CdScY [I4mm]
functional: DFT-PBEsol
minimum optical phonon frequency ω_min at the Γ point (imaginary modes negative): 111.6 cm⁻¹

Ca4ClSbTe2 [I4/mmm]
functional: mBEEF
cell volume per atom: 32 Å^3/atom

AlAsInP [Pmc2_1]
functional: optB88-vdW
formation energy from the elements: -0.4 eV per atom

1T-MnSe2, biaxially strained by +2.25% in the (0001) plane, cell otherwise fixed
functional: hybrid DFT (HSE06)
calculated energy gap: 0.0 eV

B5N4As [I-4]
functional: hybrid DFT (HSE06)
calculated energy gap: 4.2 eV

CsRbTe2 [Pmc2_1]
functional: hybrid DFT (HSE06)
calculated minimum direct band gap: 1.840 eV

NiRhScZn [F-43m]
functional: BLYP
mean Fermi velocity ⟨vF⟩: 3.584 10⁵ m/s

BiNbOs [F-43m]
functional: hybrid DFT (HSE06)
electron band mass: 0.33 mₑ

AgLaSb [P-6m2]
functional: hybrid DFT (HSE06)
calculated energy gap: 0.0 eV

Cs2O2S2W [C2/c], -2.25% biaxial strain parallel to (001)
functional: hybrid DFT (HSE06)
calculated minimum direct band gap: 3.805 eV

Al2STe [R3m]
functional: PET-OMat-S (machine-learned potential)
remark: doubtful: it relaxed to a cell whose proportions differ from the given one's by over 8%
cell volume per atom: 24 Å^3/atom

GeSi4Sn3 [P2]
functional: DFT (r2SCAN)
cell volume per atom: 26 Å^3/atom

AlMoTi2 [Fm-3m]
functional: PET-OMat-S (machine-learned potential)
remark: without LO-TO splitting
ω_max(Γ): 330 cm⁻¹

AsBiSeTe2 [R-3m]
functional: r²SCAN+rVV10
remark: without LO-TO splitting
ω_max(Γ): 201 cm⁻¹

Al3GaN2Sb2 [Cmm2]
functional: HISS
remark: without LO-TO splitting
ω_max(Γ): 772 cm⁻¹

BrCdCl3K2 [Cm]
functional: DFT (r2SCAN)
highest Γ-point phonon frequency of the simulation cell: 234.4 cm⁻¹
E_mix (ref. K2CdBr4 and K2CdCl4, both C2/m): 6.044 meV atom⁻¹

SrPtP [P-6m2]
functional: DFT (r2SCAN)
remark: without LO-TO splitting
ω_max(Γ): 302 cm⁻¹

NaSr2InI2Br4 [P1]
functional: BEEF-vdW
calculated minimum direct band gap: 3.507 eV

orthorhombic CuGeO3, -0.5% strain applied along the [010] axis
functional: rVV10
remark: not the ground state
minimum optical phonon frequency ω_min at the Γ point (imaginary modes negative): 58.30 cm⁻¹

Be3S3SeZn [R3m]
functional: DFT-PBEsol
remark: doubtful
κl,avg (300 K): 24.34 W m-1 K-1
c-axis κ_lat at room temperature: 8.978 W m-1 K-1
average lattice thermal conductivity of the isotopically pure crystal at room temperature: 25.82 W m-1 K-1

Ga2MoTi2 [C2/m]
functional: AM05
density of states within about 0.2 eV of the Fermi energy: 0.599 states/eV per atom

Pb3S4Zn [Amm2]
functional: GW (G0W0@PBE)
calculated minimum direct band gap: 1.355 eV

K2Na2Te4Ti [C222], -2% biaxial strain parallel to (100)
functional: HISS
calculated energy gap: 2.3 eV

CoPt3 [Pm-3m], strained +3.6% in shear between [110] and [001]
functional: HSE12s
magnetic moment per atom: 0.9 Bohr magnetons per atom
experimental value: unstrained Co0.25Pt0.75 (Pm-3m): saturation moment per atom = 0.61 μB

MgPb5Te7Zn [R3m]
functional: HSEsol
calculated energy gap: 0.9 eV

HgMg3Te4 [Amm2], under uniaxial strain of +2% in the [001] direction, other dimensions fixed
functional: hybrid DFT (HSE06)
calculated energy gap: 1.6 eV

AsC2SbTa4 [P-6m2]
functional: SOGGA
calculated energy gap: 0.0 eV

OTi2Zr [Cmmm]
functional: DFT (r2SCAN)
formation energy from the elements: -1.6 eV per atom

CInTa2 [R3m]
functional: PET-OMAD-S (machine-learned potential)
cell volume per atom: 15 Å^3/atom

Ba2Rh2Zn [Immm]
functional: PET-OMat-S (machine-learned potential)
formation energy from the elements: -0.2 eV per atom

N2NaP [Fd-3m]
functional: hybrid DFT (HSE06)
calculated minimum direct band gap: 1.621 eV

MoNi [Pmma]
functional: hybrid DFT (HSE06)
cell volume per atom: 13 Å^3/atom